First-principles data

* Lu2AsTe (space group R-3m): r²SCAN+SOC density of states within about 0.2 eV of the Fermi energy 0.343 states/eV per atom, Fermi-surface average of v_F 6.547 10⁵ m/s
* MnCu4In (space group F-43m): GAM density of states within about 0.2 eV of the Fermi energy 0.411 states/eV per atom, spin polarization near the Fermi level 9.21 %, maximum spin magnetic moment on a single atom 4.160 μB; vs measured: MnCu4In (P63mc): ordered moment = 4.5 μB (for Mn, at 22 K, by neutron diffraction)